Computed values

- TeZn: r²SCAN average volume per atom 28 A^3/atom [measured: volume 28.08 Å³/atom (diffraction)]
- Hg7S5Se2 in R3m: GGA-PBEsol mass per unit volume 7.713 g/cm^3, average nearest-neighbor distance ⟨dNN⟩ 2.569 Å, lattice parameter a 4.213 Å, c 72.38 Å, average distance from the Hg site to its 4 nearest neighbors 2.583 Å
- alpha-Ga2O3 in R-3c, +1.2% biaxial strain in the (0001) plane: HSE06@PBE theoretical minimum vertical band gap 4.415 eV [measured: unstrained Ga2O3 (α (corundum), R-3c): smallest direct gap 5.3 eV]
- CuO6SbZn3 in R-3c: GGA-PBEsol (remark: doubtful) electronic density of states near the Fermi level (within about 0.4 eV) 0.087 states/eV per atom
- HgPbSeTe in P4/mmm, under an applied pressure of 2 GPa: GGA-PBEsol average volume per atom 27 A^3/atom
- InS, 2D form, uniaxial ε = +4.5% along the shortest lattice translation: r²SCAN+D3(BJ) ionization potential 6.6 eV
- OSn2 in P-3m1: r²SCAN average volume per atom 19 A^3/atom
- zinc-blende CdS, biaxial ε∥ = -1%, (001) plane: HSE06 theoretical Eg 2.2 eV [measured: unstrained CdS (cubic, F-43m): band gap 2.5 eV (direct)]
- TlCl in Cmcm, +1% biaxial strain in the (100) plane: HSE06@PBE theoretical minimum vertical band gap 2.953 eV [measured: unstrained TlCl (Pm-3m): smallest direct gap 3.42 eV]
- pyrochlore Mn2O7Y2, uniaxial ε_[001] = -2.25%, ε⊥ = 0: PET-OMat-S+D3(BJ) (machine-learned potential) ΔE vs. the undeformed cell 5.903 meV/atom, stress along the uniaxial loading direction (positive for tension) -7.583 GPa
- tetragonal O3PbTi in P4mm, biaxial ε∥ = -1.6%, (001) plane: GGA-PBEsol (remark: without LO-TO splitting) highest-frequency Γ mode without LO–TO splitting 709 cm⁻¹ [measured: unstrained O3PbTi (tetragonal, P4mm): highest zone-centre phonon 794 cm⁻¹ (single crystal, A1(LO3) mode, Raman)]
- C2Re in P6_3/mmc: GGA-PBEsol (remark: without LO-TO splitting) highest-frequency Γ mode without LO–TO splitting 640 cm⁻¹
- AlBN2 in Pmm2, under an applied pressure of 3 GPa: GLLB-SC effective mass of electrons 0.48 m₀
- Pb3ZrTi2O9 in P4mm, -1.2% biaxial strain in the (100) plane: GGA-PBE effective mass of electrons 0.96 m₀
- LaLiMo2O8 in I-4: GGA-PBEsol (remark: doubtful) effective mass of electrons 2.28 m₀
- TiNbCN in P4/mmm: WC electronic density of states near the Fermi level (within about 0.2 eV) 0.386 states/eV per atom, avg. Fermi velocity vF 7.098 10⁵ m/s